{"compound": "SrScAgSSe2", "space_group": "Cmcm", "method": "r2SCAN", "formation energy [eV/atom]": -1.66}
{"compound": "W2MoS2Se4", "space_group": "#156", "method": "r2SCAN+D3(BJ)", "calculated band gap [eV]": 0.77}
{"compound": "BiMoN3", "space_group": "#40", "system": "+2% uniaxial strain along [100]", "method": "HSE06", "calculated band gap [eV]": 1.37}
{"compound": "MgHg3STe3", "space_group": "R3m", "method": "r2SCAN", "formation energy [eV/atom]": -0.38}
{"compound": "VPdPt", "space_group": "Fmm2", "method": "LDA", "remark": "doubtful: it includes the strain energy of another functional's geometry", "formation energy [eV/atom]": -0.45}
{"compound": "AlInSe3", "space_group": "#160", "method": "r2SCAN+rVV10", "remark": "doubtful: it includes the strain energy of another functional's geometry", "formation energy [eV/atom]": -0.78}
{"compound": "wurtzite AlAs", "space_group": "#186", "system": "+2% uniaxial strain along [0001]", "method": "PBEsol", "volume [Å³/atom]": 23.2, "expt.": "unstrained AlAs (F-43m): volume = 22.67 Å³/atom (diffraction)"}
{"compound": "Bi3S3O2", "space_group": "#139", "method": "r2SCAN+D3(BJ)", "formation energy [eV/atom]": -0.88}
{"compound": "Zr2WAl2", "space_group": "#127", "method": "r2SCAN", "density [g/cm³]": 7.538, "mean distance to the nearest neighbour [Å]": 2.649, "lattice constant a [Å]": 7.022, "lattice constant c [Å]": 3.755, "mean distance from the Al site to its 9 nearest neighbours [Å]": 2.770}
{"compound": "Sc4NiZnAlGa", "space_group": "#160", "method": "PET-OMat-S (machine-learned potential)", "formation energy [eV/atom]": -0.48}
{"compound": "CaBe2Ge2-type YIr2Si2", "system": "+1.2% uniaxial strain along [001]", "method": "PBEsol", "density of states within about 0.2 eV of the Fermi level [states/eV per atom]": 0.517, "energy relative to the unstrained cell [meV/atom]": 1.247, "uniaxial stress, positive in tension [GPa]": 2.146}
{"compound": "InBiSe2", "space_group": "#8", "method": "PET-OMAD-S (machine-learned potential)", "energy relative to the R3m order with 40% unlike pairs [meV/atom]": -24.35}
{"compound": "Sc4RhNi2Zn", "space_group": "#166", "method": "SevenNet-0 (machine-learned potential)", "bulk modulus [GPa]": 95}
{"compound": "BaCrV2O8", "space_group": "#164", "method": "MS2", "density of states within about 0.4 eV of the Fermi level [states/eV per atom]": 0.229, "spin polarisation near the Fermi level [%]": 99.30, "largest spin moment on one atom [μB]": 1.899}
{"compound": "Fe2Ni9As", "space_group": "#123", "method": "optPBE-vdW", "density of states within about 0.4 eV of the Fermi level [states/eV per atom]": 0.952, "spin polarisation near the Fermi level [%]": -48.35, "largest spin moment on one atom [μB]": 2.920}
{"compound": "V4CrMn", "space_group": "P4/mmm", "method": "LDA", "volume [Å³/atom]": 11.8}
{"compound": "PtB", "space_group": "I41/amd", "method": "r2SCAN-L", "remark": "doubtful: it includes the strain energy of another functional's geometry", "formation energy [eV/atom]": 0.20}
{"compound": "CrN", "space_group": "P-6m2", "method": "PBEsol", "density of states within about 0.2 eV of the Fermi level [states/eV per atom]": 0.664, "mean Fermi velocity [10⁵ m/s]": 3.476, "energy relative to the P63/mmc structure [meV/atom]": 3.14}
{"compound": "Mn2CrSe4", "space_group": "P-42m", "system": "on the lattice of Cu2CrSe4", "method": "LDA", "remark": "doubtful", "density of states within about 0.2 eV of the Fermi level [states/eV per atom]": 0.818, "spin polarisation near the Fermi level [%]": 4.58, "largest spin moment on one atom [μB]": 2.239}
{"compound": "GaB2P3", "space_group": "Imm2", "method": "r2SCAN", "electron effective mass [m_e]": 0.32}
{"compound": "CdGeI4", "space_group": "#12", "system": "at 8 GPa", "method": "r2SCANh", "calculated smallest direct gap [eV]": 2.505}
{"compound": "InGaAl4Sb4P2", "space_group": "#8", "system": "on the lattice of InGaAl4Sb4As2", "method": "HSE06", "calculated band gap [eV]": 0.70}
{"compound": "AuNi2InSb", "space_group": "P3m1", "method": "LDA (VWN)", "density of states within about 0.2 eV of the Fermi level [states/eV per atom]": 0.407}
{"compound": "LiMnAu2", "space_group": "#225", "system": "spins up-up-down-down", "method": "BEEF-vdW", "remark": "doubtful", "energy relative to the parallel start [meV per Mn atom]": 21.27}
{"compound": "Sr2TiPtO6", "space_group": "Fm-3m", "method": "sX-LDA", "calculated band gap [eV]": 2.66}
{"compound": "CClN", "space_group": "#129", "method": "PET-MAD-S 1.6+D3(BJ) (machine-learned potential)", "formation energy [eV/atom]": 0.27}
{"compound": "In2VAsO8", "space_group": "#82", "method": "AM05", "formation energy [eV/atom]": -1.63}
{"compound": "Ca2Ge4Se3S3", "space_group": "#10", "method": "PBEsol", "bulk modulus [GPa]": 64}
{"compound": "LiBi4Nb3O14", "space_group": "#15", "method": "HSE06", "volume [Å³/atom]": 13.6, "expt.": "volume = 13.56 Å³/atom (293 K, diffraction)"}
{"compound": "CdSc4Sb4Se", "space_group": "#160", "system": "on the lattice of CdAl4Sb4Se", "method": "LDA", "calculated smallest direct gap [eV]": 0.812}
{"compound": "BaRu2SiP", "space_group": "#107", "method": "r2SCAN", "bulk modulus [GPa]": 81}
{"compound": "U3O8", "space_group": "#189", "system": "started as Amm2", "method": "PBEsol", "largest spin moment on one atom [μB]": 0.565, "energy relative to the Cmmm structure [meV/atom]": -2.98}